Calculated properties

[r2SCAN+rVV10] acetic acid on clean Cu(111), coverage 1.14 per nm², intact: shortest O-Cu bond length between adsorbate and surface = 2.07 angstrom, largest adsorption-induced change in C-O bond length = -0.038 angstrom, largest adsorption-induced change in O-H bond length = 0.027 angstrom, largest change in C-C bond length on adsorption = -0.004 angstrom
[r2SCAN+rVV10] freestanding HfO2 membrane with (110) faces and 8 cation layers, derived from the polar oIII polymorph (Pca2_1), polar axis c, at -1.5% biaxial strain, bare (remark: this method missed its lab check): surface relaxation of the metal-layer spacing d_1,2 compared with the bulk crystal (first layer outermost, mean of both surfaces) = -16.3 %, surface relaxation of the metal-layer spacing d_2,3 compared with the bulk crystal (first layer outermost, mean of both surfaces) = 7.3 %, surface relaxation of the metal-layer spacing d_3,4 compared with the bulk crystal (first layer outermost, mean of both surfaces) = -5.0 %, surface relaxation of the metal-layer spacing d_4,5 compared with the bulk crystal (first layer outermost, mean of both surfaces) = 2.9 %
[r2SCAN with semicore states] a-InGaZnO4, Ga atom (bonded to 4 O at 1.81 to 1.92 Å), defect-free, quenched sample 6 (remark: such values missed their lab check; a learned potential made the glass): nuclear quadrupole coupling constant C_Q of ⁷¹Ga = 20.3 MHz
[PBE0-D3(BJ)] the gas-phase reaction AsH2(hmds) → AsH2 + hmds, hmds: bis(trimethylsilyl)amido (remark: not checked against measurements): bond dissociation enthalpy at 298 K = 279.0 kJ/mol, ΔS_rxn at 298 K and 1 bar = 194 J/(mol K)
[PBEsol (partly with r2SCAN force constants) + T-matrix and Boltzmann transport] α-Ga2O3 (space group R-3c), Al on Ga's site, neutral, 1e20 defects/cm³ (remark: the same calculation in r2SCAN missed its lab check): phonon thermal conductivity normal to the c-axis at 300 K = 14.6 W m-1 K-1, κL ∥ c at 300 K = 15.2 W m-1 K-1
[PBEsol on r2SCAN+rVV10 geometries] perovskite-phase SrTiO3 with Al occupying 1 of the Ti sites and F occupying 1 of the O sites in 8 formula units, lowest arrangement found, stress-free, space group P1, pseudocubic axes a ≤ b ≤ c (remark: not checked against measurements; its symmetry isn't settled): avg. F Born effective charge (BEC, aa component) = -1.42 e, mean Born effective charge Z*bb of F = -1.42 e, Born effective charge along c averaged over all F ions = -2.12 e
[HSE06 on r2SCAN+rVV10 geometries] polar orthorhombic (Pca21) ZrO2 with Gd on 6.25% of the cation sites and compensating vacancies on 1.56% of the O sites, (111) film at 0% biaxial strain, one quasi-random Zr30Gd2O63 cell, uniform polarization reversal through the tetragonal structure (remark: not checked against measurements): switching barrier Eb = 27.6 meV per formula unit
[ωB97M-V//ωB97X-D3(BJ)] gas-phase reaction HfCpCl3 + SiH(OSiH3)3 → Hf(Si(OSiH3)3)CpCl2 + HCl, second reactant: a molecular model of a hydride; surface modeled: silica (remark: not checked against measurements; another of the model's groups binds in the highest saddle, which may lie too low): enthalpy of the singlet transition state relative to the separated reactants at 298 K = 202.4 kJ/mol
[optB88-vdW//rev-vdW-DF2] H2O on Ni-terminated δ-Ni2Si(100), indexed with b < a < c (remark: the same calculation in rev-vdW-DF2 missed its lab check): adsorption energy E_ads (negative = bound) = -0.66 eV
[PBEsol + Boltzmann transport with a constant mean free path] Lu6Ni2Sn (space group Immm, no. 71), r2SCAN structure, axes a < b < c (remark: not checked against measurements): three-axis average of the transverse orbital MR at a field-mean free path product of 100 T nm = 3.8 %, three-axis average of the transverse orbital MR at a field-mean free path product of 1000 T nm = 92 %, orbital Δρ/ρ (B ∥ I, three-axis average, Bℓ = 100 T nm) = 1.6 %, orbital Δρ/ρ (B ∥ I, three-axis average, Bℓ = 1000 T nm) = 25 %
[transition-state theory on HSE06-D3(BJ)//r2SCAN+rVV10] SiO2(101) (α-cristobalite, 4.9 F/nm²), etch step (*O)3SiF + H2O(g) → (*O)2SiF(OH) + *OH (H2O breaking the Si-O back bond), 1.63 nm² cell (remark: r2SCAN+rVV10 missed its lab check on barriers): log10 of the rate of passage through the TS in s⁻¹ per free site from the gas-phase reactant at 1 Torr and 25 °C = -14.9, log10 of the rate of passage through the TS in s⁻¹ per free site from the gas-phase reactant at 1 Torr and 250 °C = -7.6, log10 of the rate of passage through the TS in s⁻¹ per free site from the gas-phase reactant at 1 Torr and 600 °C = -3.5, log10 of the rate constant in s⁻¹ for reaction from the adsorbed state at 25 °C = -9.1, log10 of the rate constant in s⁻¹ for reaction from the adsorbed state at 250 °C = -0.4
[r2SCAN+rVV10] antipolar orthorhombic (Pbca) ZrO2 with Al on 12.5% of the cation sites and F on 6.25% of the anion sites, stress-free, one quasi-random Zr28Al4O60F4 cell: effective number of nearest neighbors of F = 1.9, mean interatomic distance from F to its bonded neighbors = 2.113 angstrom
[r2SCAN+rVV10] short-circuited Rh(111)/wurtzite AlN(0001)/Rh(111) capacitor, 8 cation planes thick, fcc Rh strained to fit the film, abrupt single-domain model (remark: this method missed its lab check; includes any change in the interface's bonding): Φn(P away from electrode) − Φn(P toward electrode) = 0.08 eV, n-type SBH difference between polarization states (away from minus toward the electrode, scaled to large film thickness) = 0.08 eV, eff. screening length = 0.003 angstrom
[DFT-r2SCAN] WAlB (space group Cmcm, no. 63), axes c < a < b: lattice constant a = 3.203 angstrom, b lattice parameter = 13.911 angstrom, cell length c = 3.106 angstrom; vs experiment: a = 3.202, b = 13.906, c = 3.102 Å (single crystal, 293 K, single-crystal diffraction, on the paper's own axes)
[ωB97M-V//ωB97X-D3(BJ)] the gas-phase abstraction Mo(N(CH3)2)4 + H → Mo(CH3NCH2)(N(CH3)2)3 + H2 (remark: this method missed its lab check on activation energies; part of the path wasn't followed, so the barrier may be higher): activation enthalpy ΔH‡ at 298 K for the doublet pathway from isolated reactants = -59.9 kJ/mol
[rev-vdW-DF2] reaction Ir(C2H4)(Cp)* → Ir(C2H4)* + (Cp)* on Ir(211) (remark: this method puts whole depositions too far uphill): ΔE_rxn (species adsorbed separately) = -1.00 eV
[r2SCAN+rVV10] p(2×2) asymmetric-dimer reconstruction of clean Si(100), Pt atom (in C2H6Pt; bonded to 2 C, and to 2 Si of the surface) of reacted Pt(MeCp)Me3 (split into C8H13Pt (on Si) and CH3 (on Si)), coverage 0.85 per nm² (remark: other products may be lower): distance from Pt to its nearest bonded C neighbour = 2.06 angstrom, longest Pt-C bond distance = 2.10 angstrom, closest Pt–Si contact distance to the surface = 2.37 angstrom, maximum Pt–Si bond distance to the substrate = 2.51 angstrom, vertical position with respect to the top non-H surface atom prior to adsorption = 1.5 angstrom
[scalar-relativistic CCSD(T)] two-atom system of uncharged Be and W in free space, lowest electronic state found, head-on collision, by centre-of-mass energy (remark: not checked against measurements; lacks spin-orbit coupling, which matters here): r_min at 1 eV = 1.762 angstrom, r_min at 3 eV = 1.585 angstrom, r_min at 10 eV = 1.303 angstrom, r_min at 30 eV = 1.042 angstrom, r_min at 100 eV = 0.792 angstrom
[RPBE ΔSCF on r2SCAN+rVV10 geometries] clean RuAl(110), surface Ru atom (bonded to H, 6 Al and 4 Ru, and to Si of the adsorbate; 0.1 Å above the adsorbate-free surface's top heavy atom; one of 2 alike) beside reacted SiH3Cl (split into SiH (on Ru), 2 × H (on Ru) and Cl (on Al and Ru)), coverage 1.00 per nm² (remark: its lab check passed, but had no case like this; its calibration, in a metal, may not carry over; other products may be lower): Ru 3d5/2 BE (vs. EF, one-point calibration to experiment) = 279.07 eV
[transition-state theory on PBE0-D3(BJ)] gas-phase reaction SiPh(OMe)3 + H2O → Si(OH)(OMe)3 + C6H6 (remark: not checked against measurements; the barrier from the reactants' complex may be much higher): log10 of the pseudo-first-order rate coefficient (s⁻¹) at 200 °C under 100 Pa of the co-reactant = -14.4, log10 of the pseudo-first-order rate coefficient (s⁻¹) at 300 °C under 100 Pa of the co-reactant = -11.6, log10 of the pseudo-first-order rate coefficient (s⁻¹) at 400 °C under 100 Pa of the co-reactant = -9.6
[LAK on r2SCAN geometries] amorphous 2:1:2 indium-gallium-zinc oxide, In atom (neighbours O at 2.04, 2.08, 2.13, 2.16 and 2.18 Å; nearest metal Zn at 3.01 Å; 4.5 Å from the defect) at interstitial H (charge 0; as H on metal; nearest metals Zn at 1.7 Å, Ga at 3.0 Å, Zn at 3.4 Å, In at 3.4 Å and In at 3.5 Å) (remark: a learned potential made the glass; the structure isn't a minimum in HSE06; this form is never the stable one in HSE06): s contribution to the local spin moment in the PAW sphere = -0.001 electrons, p component of the local spin magnetization in the PAW sphere = 0.000 electrons, d-projected spin population within the atomic PAW sphere = 0.001 electrons
[r2SCAN+rVV10//rev-vdW-DF2] reaction Ir(Me-amd)* + H* → Ir* + HMe-amd* on Al/Ir-terminated IrAl(110), HMe-amd: N,N'-dimethylacetamidine, Me-amd: N,N'-dimethylacetamidinate (remark: the same calculation in rev-vdW-DF2 missed its lab check): activation barrier with respect to the separately adsorbed reactants = 1.51 eV
[ωB97M-V//ωB97X-D3(BJ)] gas-phase dissociative ionization e⁻ + MgEtCl → MgCl + C2H5⁺ + 2 e⁻ (remark: not checked against measurements): thermochemical threshold at 0 K = 10.48 eV
[r2SCAN+rVV10//rev-vdW-DF2] reaction cyclo[CCHCHCHCH]* → CHCHCHCHC* on Si-terminated C54-TiSi2(111) (remark: not checked against measurements; the surface itself rearranges): ΔE_rxn (species adsorbed separately) = -0.05 eV
[DFT-PBEsol] perovskite-type CaTiO3, (001) film at +3% biaxial strain, space group Pmn21, pseudocubic axes a ≤ b (remark: the same calculation in r2SCAN+rVV10 missed its lab check; the cell is polar, so this may be a frozen ferroelectric's response; r2SCAN+rVV10 missed a lab check of how strain shifts anatase's soft mode): soft phonon frequency for polarization along a = 213 1/cm, b-axis soft-mode frequency = 213 1/cm, soft-mode wavenumber along c = 150 1/cm, soft-mode fraction of the ionic dielectric constant along a = 0.20, ratio of the soft-mode dielectric strength to the ionic permittivity along b = 0.20, proportion of the ionic dielectric response along c arising from the soft phonon = 0.22
[DFT-r2SCAN] interfacial Si at coincident W(001)/TiN(001), most stable interstitial site, one solute atom per 0.80 nm², matched at 8:9 surface cells, rotated by 45°, TiN strained by -0.2% and -0.2% (remark: not checked against measurements; an idealized interface, with no sites tried inside the TiN): E_seg relative to a substitutional site in bulk W (negative if bound) = -1.90 eV
[harmonic transition-state theory on RPBE//rev-vdW-DF2] the reaction SiBrCl2* → SiBrCl* + Cl* on Si-terminated tetragonal WSi2(112): log10(kf/s⁻¹) at 200 °C = 6.7, log10(kf/s⁻¹) at 300 °C = 7.7, log10(kf/s⁻¹) at 400 °C = 8.4, base-10 logarithm of the per-site reverse rate constant in s⁻¹ at 300 °C and unit coverages = 5.6
[DFT-PBEsol] polar orthorhombic ZrO2 with Ce substituting for 6.25% of the cations, (001) film at 0% biaxial strain, one quasi-random Zr30Ce2O64 cell (remark: not checked against measurements): average clamped static dielectric constant = 27.8, static dielectric constant perpendicular to the film plane at constant strain = 29.7, average ion-clamped dielectric constant ε∞ = 5.68, static k value along the long a-axis at fixed strain = 23.7, strain-clamped static dielectric constant εbb = 30.0, ε33^S (static, polar axis c) = 29.7
[HSE06 at r2SCAN's lattice] zincblende GaAs, boron at the arsenic position, charge 0, C3v symmetry, local vibrational mode: the highest of 2, 2-fold degenerate: harmonic vibrational frequency (64-site supercell, single k-point) = 624 1/cm
[a collision-limit estimate on r2SCAN-D4//PBE0-D3(BJ)] gas-phase reaction [GaH2(OEt)]2 → 2 GaH2(OEt) (remark: not checked against measurements): upper-bound log10 k(p→∞) at 200 °C, with k in s⁻¹ = -1.1, upper-bound log10 k(p→∞) at 300 °C, with k in s⁻¹ = 2.6, upper-bound log10 k(p→∞) at 400 °C, with k in s⁻¹ = 5.2
[PBE0-D3(BJ)] gaseous BPhCl2: central-atom-to-ligand B-C distance = 1.540 angstrom, central-atom-to-ligand B-Cl distance = 1.753 angstrom, q(B) of the central atom, IAO = 0.20 e, Bader partial charge on the B centre = 2.04 e
[RPBE//rev-vdW-DF2] the reaction cyclo[CCCHCHCHCH]* → CCHCHCHCHC* on Ru(10-11) (remark: not checked against measurements): ΔE_rxn (species adsorbed separately) = -0.54 eV